{"compound": "MgSc2Ir", "space_group": "Fm-3m", "method": "sX-LDA", "calculated Eg [eV]": 0.00}
{"compound": "pyrite LiO2", "system": "(001)-oriented surface, 9.6 Å film", "method": "PBEsol+D3(BJ)", "remark": "doubtful: the gap is so narrow that the bands may be crossed or inverted", "calculated Eg [eV]": 0.10}
{"compound": "LaSeF", "space_group": "P63/mmc", "system": "(11-20)-oriented surface, 4.2 Å film", "method": "HSE06", "calculated Eg [eV]": 2.75, "experimental value": "bulk LaSeF (P63/mmc): band gap = 2.81 eV (powder, diffuse reflectance)"}
{"compound": "FrNa2Li2CuP2", "space_group": "C2/m", "method": "PBEsol", "calculated Eg [eV]": 0.89}
{"compound": "FeCoNi3", "space_group": "I4mm", "system": "(110)-oriented surface, 5.2 Å film", "method": "HSE06", "calculated Eg [eV]": 0.00}
{"compound": "Ti3VC3", "space_group": "Cmcm", "system": "(001)-oriented surface, 10.8 Å film", "method": "HSE06", "calculated Eg [eV]": 0.00}
{"compound": "V2TiO5", "space_group": "Cmcm", "system": "(001)-oriented surface, 9.7 Å film", "method": "HISS", "calculated Eg [eV]": 3.13}
{"compound": "TiMo2SiC4", "space_group": "P3m1", "method": "HSE06", "calculated Eg [eV]": 0.00}
{"compound": "Ni7Cu2", "space_group": "P-62m", "method": "r²SCAN", "calculated Eg [eV]": 0.00}
{"compound": "Al2SnSi3O11", "space_group": "P1", "method": "HSE06+D3(BJ)", "calculated Eg [eV]": 4.20}
{"compound": "TaNb3Ru", "space_group": "Cm", "method": "HSE06", "calculated Eg [eV]": 0.00}
{"compound": "Li2O", "space_group": "Fm-3m", "method": "TPSSh", "calculated Eg [eV]": 5.96, "experimental value": "band gap = 8.0 eV (single crystal)"}
{"compound": "GeSe", "space_group": "R-3m", "system": "nanosheet, 4 layers", "method": "TPSS", "calculated Eg [eV]": 0.38, "experimental value": "GeSe (Pnma): band gap = 1.26 eV (nanostructure, 4 layers, diffuse reflectance)"}
{"compound": "ZrTeS4", "space_group": "P2/m", "system": "nanosheet, 2 layers", "method": "HSE06+D3", "calculated Eg [eV]": 1.70}
{"compound": "Pb7S2Se2Te3", "space_group": "P-1", "system": "(110)-oriented surface, 8.5 Å film", "method": "r²SCAN", "calculated Eg [eV]": 1.19}
{"compound": "MgCu2Se2", "space_group": "R-3m", "system": "(10-11)-oriented surface, 10.0 Å film", "method": "HSEsol", "calculated Eg [eV]": 1.38}